zinc-blende PbTe (F-43m), no spin
functional: HSEsol
theoretical direct band gap: 1.54 eV
ρ_calc: 5.95 g/cm3
experimental value: PbTe (altaite, Fm-3m): density = 8.16 g/cm³ (293 K); PbTe (rocksalt, Fm-3m): smallest direct gap = 0.32 eV (300 K, direct)

ScV3O9 (C2/c)
functional: DFT-HSE06
theoretical direct band gap: 4.14 eV

antiperovskite Mg3AsN
functional: DFT-HSE06
theoretical direct band gap: 2.31 eV
theoretical Eg^SOC: 2.23 eV

Nb2O2(Se2O5)(SeO3)2 (Pc)
functional: DFT-HSE06
theoretical direct band gap: 3.84 eV
theoretical Eg^SOC: 3.83 eV
ρ_calc: 4.16 g/cm3
energy relative to competing phases: -31 meV/atom

NiSO4 (Cmcm)
functional: DFT-r2SCAN
theoretical direct band gap: 2.85 eV

rhombohedral Bi2GeTe4 (No. 166)
functional: DFT-HSE06
theoretical direct band gap: 1.04 eV
theoretical Eg^SOC: 0.00 eV
experimental value: band gap = 0.18 eV, band gap = 0.2 eV

monoclinic Tl2MnCl4 (No. 11)
functional: DFT-HSE06
theoretical direct band gap: 4.43 eV

trigonal HgSb2O6 (No. 162)
functional: DFT-HSE06
theoretical direct band gap: 2.88 eV
theoretical Eg^SOC: 2.05 eV

CaZn2As2 (P-3m1)
functional: DFT-HSE06
theoretical direct band gap: 1.29 eV
theoretical Eg^SOC: 1.18 eV

MgZrO3 (R3c)
functional: DFT-HSE06
theoretical direct band gap: 6.45 eV
theoretical Eg^SOC: 6.43 eV

tetragonal Li2BaSnTe4 (No. 121)
functional: DFT-HSE06
theoretical direct band gap: 1.22 eV
theoretical Eg^SOC: 1.21 eV

Ag8Al7SbO16 (P1)
functional: r²SCANh
theoretical direct band gap: 2.46 eV
theoretical Eg^SOC: 2.30 eV
ρ_calc: 5.71 g/cm3
energy relative to competing phases: 133 meV/atom

cubic RbAlO2 (No. 227)
functional: DFT-HSE06
theoretical direct band gap: 5.14 eV

AgAuS (P21/m)
functional: DFT-r2SCAN
theoretical direct band gap: 0.68 eV

X1-La2SiO5
functional: DFT-HSE06
theoretical direct band gap: 6.27 eV
ρ_calc: 5.45 g/cm3
energy relative to competing phases: -35 meV/atom

orthorhombic K2LiInAs2 (No. 64)
functional: DFT-HSE06
theoretical direct band gap: 1.45 eV
theoretical Eg^SOC: 1.34 eV